EAM (force field) predicts that TaAg2 in Cmcm has a highest zone-centre vibration of the computed cell of 175.4 cm⁻¹. r²SCAN predicts that D03 Fe3Ge (-2.4% uniaxial strain along [111]) has a lattice constant a of 5.736 Å, a density of 8.459 g/cm³, a mean distance to the nearest neighbour of 2.429 Å, a shortest distance from Fe to its first shell of neighbours of 2.427 Å, a longest distance from Fe to its first shell of neighbours of 2.502 Å and a mean transverse strain of 0.757 %. In experiments on Fe3Ge (Fm-3m), a = 5.77 Å (nanostructure, HAADF-STEM). r²SCAN gives hexagonal Ta5WN6 (tantalum tungsten nitride) in No. 174 a density of 14.40 g/cm³, a mean distance to the nearest neighbour of 2.075 Å, a lattice constant a of 5.191 Å, a lattice constant c of 5.797 Å and a mean distance from the W site to its 6 nearest neighbours of 2.146 Å. HSE06 gives tetragonal Rb2TaSBr5 in No. 107 (remark: without LO-TO splitting) a highest zone-center phonon of 487 cm⁻¹. vdW-DF-cx predicts that orthorhombic ordered Hf0.5Zr0.5Ni in No. 38 has a volume of 16.0 Å³ per atom. r²SCAN predicts that SrZrSe2 in P63/mmc has a formation energy of -1.70 eV per atom. r²SCAN predicts that Zn2Cd3S3Se2 in R3m has a volume of 24.3 Å³ per atom. LDA gives L12 CrPt3 (+1.5% biaxial strain in the (001) plane) a volume of 14.3 Å³ per atom. Experimentally, unstrained CrPt3 (Pm-3m) has a volume of 14.52 Å³/atom (diffraction). HSE06 gives cubic Ca3PbF8 (calcium lead fluoride) in No. 221 a formation energy of -3.64 eV per atom. r²SCAN gives Ba3CaTa2O9 in P-3m1 (+1.5% shear strain between [1-100] and [11-20]) an energy relative to the unstrained cell of 0.863 meV/atom and a shear stress of 1.253 GPa. HSE06 gives monoclinic Li2TlRhO4 (lithium thallium rhodium oxide) in No. 10 a formation energy of -1.20 eV per atom. r²SCAN gives orthorhombic Sr3Sn2O7 (strontium tin oxide) in No. 65 a hole mass (harmonic mean over directions) of 1.079 m_e. r²SCAN predicts that monoclinic Sr4YSc7O16 (strontium yttrium scandium oxide) in No. 6 has an electron effective mass of 0.87 electron masses. PET-OMat-S (machine-learned potential) gives tetragonal Na2TlPS4 in No. 121 a bulk modulus of 24 GPa. PET-OMAD-S (machine-learned potential) predicts that rhombohedral Sn2PbSi (tin lead silicide) in No. 160 (remark: without LO-TO splitting) has a highest zone-center phonon of 314 cm⁻¹. MACE-MPA-0 (machine-learned potential) predicts that orthorhombic ordered Ba0.5Sr0.5Ru2P2 in No. 65 has a bulk modulus of 100 GPa. vdW-DF-cx predicts that orthorhombic V-Zn compound VZn3 in No. 63 has a magnetic moment of 0.17 μB per atom. HSE06+BSE gives rhombohedral ordered Sn0.5Ge1.5O3 in No. 146 (at 1 GPa) a binding energy of the lowest direct exciton of 0.473 eV, an energy of the lowest bright exciton of 3.810 eV and a refractive index at 589 nm with excitons of 2.295. SCAN predicts that WSeTe in C2/m has a theoretical band gap of 0.00 eV. optB88-vdW gives AlB4N3P2 in Imm2 a formation energy of -0.41 eV per atom. r²SCAN gives rhombohedral ordered Mg1.5Zn0.5SiO4 in No. 166 a static dielectric constant of 8.6. GGA-PBEsol gives cubic ordered Ta0.25Nb0.75NiGa in No. 215 a formation energy of -0.39 eV per atom. SevenNet-0+D3(BJ) (machine-learned potential) predicts that rocksaline MgMoN2 (+3% biaxial strain in the (0001) plane, other dimensions held) has an energy relative to the unstrained cell of 38.04 meV/atom and a mean in-plane stress, positive in tension of 18.86 GPa. r²SCAN predicts that trigonal Ni-In compound Ni2In3 in No. 164 (+0.8% uniaxial strain along [11-20]) has a density of states within about 0.2 eV of the Fermi level of 0.316 states/eV per atom, an energy relative to the unstrained cell of 0.491 meV/atom and a uniaxial stress, positive in tension of 1.017 GPa.